Simulation summary

Within GW (G₀W₀@PBE), trigonal AlGaN2 (P3m1, No. 156) ([11-20] axis strained by -2.25%, remaining dimensions unchanged) is found to have a calculated E_gap of 4.5 eV.

LiMnPO4 (R-3) was studied in PBE+U (remark: not the ground state), where its largest atomic spin magnetic moment equals 4.531 μB. As measured, LiMnPO4 (olivine, Pnma) has an ordered moment of 5.2 μB (for Mn, neutron diffraction).

Sc5Ge3 (P63/mcm) was studied in optB88-vdW, where its density of states within about 0.4 eV of the Fermi energy equals 0.674 states/eV per atom.

Ta2NbVO10 (Pm) was studied in PBEsol, where its hole effective mass (harmonic mean over directions) equals 2.414 m₀.

monoclinic MnSiCO (Cm, No. 8) (ε_biax = +0.75% in the (001) plane) was studied in MACE-MPA-0 (machine-learned potential), where its E(ε) − E(0) equals 1.087 meV per atom and its mean in-plane stress σ∥ (positive = tensile) equals 1.927 GPa.

Within PBEsol, tetragonal TiHfSr2O6 (P4/mbm, No. 127) is found to have a crystallographic density Dx of 6.562 g cm⁻³, an average nearest-neighbor distance of 2.108 angstrom, a cell length a of 5.602 angstrom and a unit-cell parameter c of 8.026 angstrom.

SnGeTe2 (R-3m) (+3.6% biaxial strain in the (0001) plane, other dimensions held) was studied in PBEsol, where its average nearest-neighbor distance equals 3.087 angstrom, its minimum first-shell coordination distance d_min of Sn equals 3.196 angstrom and its longest center-to-vertex distance in the Sn coordination polyhedron equals 3.198 angstrom.

Within optB88-vdW, cubic calcium titanium trioxide (Pm-3m, No. 221) is found to have a volume per atom of 12 A^3/atom. Experiment gives CaTiO3 (Pnma) a volume of 11.18 Å³/atom (diffraction).

Within PBE, monoclinic PdNiSi2 (P2_1, No. 4) (under 12 GPa) is found to have a density of states at the Fermi level of 0.234 states/eV per atom.

Within HSE06@PBE, monoclinic AlIn3N4 (Pm, No. 6) ([010] axis strained by -2.25%, remaining dimensions unchanged) is found to have a calculated lowest direct bandgap of 1.244 eV.

Within mBJ, rhombohedral Al2GaInO6 (R3, No. 146) (remark: doubtful) is found to have a hole effective mass (harmonic mean over directions) of 2.041 m₀.

monoclinic Ge3C (C2/m, No. 12) (ε_biax = -1% in the (010) plane) was studied in SevenNet-0 (machine-learned potential), where its E(ε) − E(0) equals 0.806 meV per atom and its mean in-plane stress σ∥ (positive = tensile) equals -0.765 GPa.

trigonal SnSiGe2 (P3m1, No. 156) (-1.2% uniaxial strain parallel to [11-20]) was studied in GFN1-xTB (tight binding), where its E(ε) − E(0) equals 0.915 meV per atom and its uniaxial stress (tension positive) equals -0.890 GPa.

Within WC, hexagonal Co3RuNb2 (P6_3/mmc, No. 194) is found to have a magnetic moment of 0.2 μB/atom.

tetragonal Fe2LaP2 (I4/mmm, No. 139) was studied in MACE-MPA-0 (machine-learned potential), where its volume per atom equals 16 A^3/atom.

orthorhombic hafnium titanate (Pnc2, No. 30) (ε_biax = -2.4% in the (001) plane) was studied in PBEsol, where its calculated lowest direct bandgap equals 3.176 eV.